First-principles data

Compound & Space group & Case & Theory & Remark & Result & experimental value \\
\hline
manganese chloride (MnCl$_{2}$) & C2/m, #12 & -2.4% (001) biaxial strain & rVV10 & - & magnetization M 0.00 Bohr magnetons per atom & - \\
Sn$_{8}$SSe$_{7}$ & Pm, #6 & - & revPBE & doubtful: it includes the strain energy of another functional's geometry & E$_{f}$ -0.37 eV per atom & - \\
La2VAlO6 & P4/mmm & - & PBEsol & - & electronic density of states near the Fermi level (within about 0.2 eV) 0.220 states/eV per atom; spin polarization P close to the Fermi level 73.03 %; maximum spin magnetic moment on a single atom 1.460 μB & - \\
NbWS$_{4}$ (niobium tungsten sulfide) & P-6m2, #187 & in the unit cell of NbWSe$_{4}$ & rVV10 & - & single-crystal elastic constant C33 9.73 GPa; single-crystal elastic constant C44 5.66 GPa & - \\
tantala (Ta$_{2}$O$_{5}$) & I4/mmm, #139 & - & RPBE & - & V/N 19.6 Å^3/atom & Ta2O5 (Pmmm): volume 12.73 Å³/atom (diffraction) \\
Zr2CSn MAX phase & P63/mmc & - & SevenNet-0 (machine-learned potential) & - & V/N 18.3 Å^3/atom & - \\
LaFe$_{2}$TiO$_{6}$ (lanthanum iron titanium oxide) & P3m1, #156 & in the unit cell of LaLu$_{2}$TiO$_{6}$ & r2SCAN+rVV10 & - & calculated band-gap energy 0.00 eV & - \\
face-centered cubic platinum & - & - & LAK & - & V/N 16.1 Å^3/atom & volume 15.08 Å³/atom (diffraction) \\
W$_{3}$MoS$_{8}$ (tungsten molybdenum sulfide) & Imm2, #44 & under uniaxial strain of +1% in the [100] direction & GFN1-xTB (tight binding) & - & CBM effective mass 0.82 m₀ & - \\
Al4AsP3 & P-43m & - & r2SCAN & - & CBM effective mass 0.30 m₀ & - \\
PdCrO2 & C2/m & - & WC & - & magnetization M 0.00 Bohr magnetons per atom & - \\
ZnMgPI & P3m1, #156 & pressure: 2 GPa & PBEsol & - & V/N 26.2 Å^3/atom & - \\
HgCd$_{3}$S$_{2}$Se$_{2}$ & Pmm2, #25 & - & PBE+D3(BJ) & - & speed of sound (shear waves, polycrystal) 1.557 km s⁻¹; Θ$_{D}$ (elastic) 174.2 K & - \\
MnFeBiSrO$_{6}$ & R3, #146 & - & PBE & - & a-axis lattice constant 5.561 angstrom; c 13.51 angstrom; density 6.929 g/cm3; mean nearest-neighbour (NN) spacing 2.051 angstrom & - \\
TaNb$_{2}$VC$_{2}$ (tantalum niobium vanadium carbide) & Cm, #8 & - & PBE & - & V/N 13.4 Å^3/atom & - \\
In$_{2}$La$_{2}$N$_{3}$F$_{3}$ & Pm, #6 & - & PBEsol & - & CBM effective mass 0.37 m₀ & - \\
WP & Fm-3m & - & PBEsol & - & V/N 14.9 Å^3/atom & WP (Pnma): volume 14.39 Å³/atom (diffraction) \\
ferroelectric LiTaO3 & R3c & - & r2SCAN & - & static dielectric constant 37.6 & static permittivity 45 (single crystal) \\
In$_{6}$As$_{5}$Sb & P3m1, #156 & -3% (11-20) biaxial strain & LDA & - & V/N 27.7 Å^3/atom & - \\
Ru2Nb3N5 & R-3m & - & PBE & - & E$_{f}$ -0.33 eV per atom & - \\
rhombohedral antimony & - & - & r2SCAN & - & V/N 31.5 Å^3/atom & volume 30.21 Å³/atom (299 K, diffraction) \\
MgCdO$_{2}$ (magnesium cadmium oxide) & P3m1, #156 & in the unit cell of MgZnO$_{2}$ & PBEsol & - & single-crystal elastic constant C11 198.8 GPa; single-crystal elastic constant C12 198.2 GPa; single-crystal elastic constant C13 208.0 GPa; single-crystal elastic constant C33 217.5 GPa; single-crystal elastic constant C44 -10.97 GPa & - \\
In$_{4}$Te$_{2}$SeS & P3m1, #156 & -1.5% (0001) biaxial strain & PBE+D3(BJ) & doubtful & harmonic average of the effective mass of holes over crystal directions 0.221 m₀ & - \\
Ce$_{2}$BiO$_{2}$ (cerium bismuth oxide) & I4/mmm, #139 & - & SCAN & - & magnetization M 0.29 Bohr magnetons per atom & - \\
intermetallic Ag$_{3}$In$_{2}$Sn & P4/mmm, #123 & under uniaxial strain of +1.5% in the [100] direction & r2SCAN & - & V/N 21.0 Å^3/atom & - \\
Hf$_{2}$TiN$_{3}$ (hafnium titanium nitride) & Immm, #71 & +0.8% (001) biaxial strain & PET-OMat-S (machine-learned potential) & - & E(ε) − E(0) 2.047 meV per atom; average of the two in-plane principal stresses (tension taken as positive) 3.682 GPa & - \\
rock-salt titanium mononitride & - & +3% (110) biaxial strain & MEAM (force field) & - & V/N 10.0 Å^3/atom & unstrained TiN (Fm-3m): volume 9.51 Å³/atom (diffraction) \\
IrCu2Al3 & P4/mmm & - & PBEsol & - & electronic density of states near the Fermi level (within about 0.2 eV) 0.345 states/eV per atom & - \\
TiMo2C3 & P-6m2 & +1.5% biaxial strain in the (0001) plane & SevenNet-l3i5 (machine-learned potential) & - & V/N 10.7 Å^3/atom & - \\
intermetallic Os$_{2}$InZn$_{4}$Ga & R-3m, #166 & - & PBE & - & E$_{f}$ 0.37 eV per atom & - \\
CaPb$_{2}$Zr$_{3}$O$_{9}$ (calcium lead zirconium oxide) & P4mm, #99 & - & PBEsol & - & CBM effective mass 0.46 m₀ & - \\
AgFeF$_{4}$ (silver iron fluoride) & Cmmm, #65 & under uniaxial strain of -1.5% in the [100] direction & PBEsol & - & a-axis lattice constant 7.196 angstrom; cell length b 7.420 angstrom; c 3.150 angstrom; density 4.732 g/cm3; mean nearest-neighbour (NN) spacing 2.002 angstrom; shortest bond length from Fe to its first coordination sphere 1.882 angstrom & - \\